Computed values

According to PBE+U, RbFeZn3F9 in P-6c2 has an E_form of -2.63 eV per atom.
At the PET-OMat-S (machine-learned potential) level, Ru3Co2Rh3 in Pmm2 shows a cell volume per atom of 13.2 Å^3/atom.
At the WC level, Zr2VAl3 in R-3m (spins ferromagnetic) shows a calculated electronic band gap of 0.00 eV.
At the HSE12 level, La2RhNiB2N2 in P-4m2 shows a softest optical mode frequency at q = 0 (negative if unstable) of 119.2 cm^-1.
According to PBEsol, Ni2AgPt4 in Imm2 has a DOS within ~0.2 eV of E_F of 1.485 states/eV per atom, a spin polarization P close to the Fermi level of -36.60 % and a highest spin moment of any atom of 0.705 μB.
At the PET-OMAD-S+D3(BJ) (machine-learned potential) level, BeHg2Te3 in Cmc2_1 shows a VRH shear modulus G of 18.63 GPa, a Hill-averaged Young's modulus of 49.81 GPa, a Poisson's ratio (Voigt–Reuss–Hill average) of 0.337, a longitudinal acoustic velocity (polycrystalline average) of 3.132 km/s, a v_t (polycrystal) of 1.555 km/s and a Debye temperature (elastic) of 170.1 K.
At the DD-RSH-CAM level, PtSnSe3 in C2/m shows a calculated electronic band gap of 1.64 eV.
According to HSE06, NaAg3HfTe4 in P-43m has an electron effective mass of 1.03 m_0.
At the r2SCAN level, Ag3PSe4 in Pmn2_1 (-1.5% biaxial strain in the (001) plane) shows a unit-cell parameter a of 7.833 Å, a unit-cell edge length b of 7.227 Å, a cell parameter along the c axis of 6.776 Å, a ρ of 5.805 g/cc, an avg. NN distance r_NN of 2.365 Å and a minimum first-shell distance around Se of 2.223 Å.
At the r2SCAN level, RuCo2NiAl4 in P4/mmm (+2.4% biaxial strain in the (100) plane) (remark: doubtful) shows an E(ε) − E(0) of 14.57 meV per atom and a mean biaxial stress (tension positive) of 7.798 GPa.
According to SevenNet-0 (machine-learned potential), CuCr2S4 in I41/amd (-2% biaxial strain in the (001) plane) has a cell volume per atom of 16.8 Å^3/atom. In the lab, unstrained CuCr2S4 (Fd-3m) shows a volume of 16.86 Å³/atom (diffraction).
According to r2SCAN, PbSn2ZnTe4 in Pmm2 (remark: doubtful: two programs disagree under PBEsol) has a maximum distance from Te to its first-shell neighbors of 3.515 Å.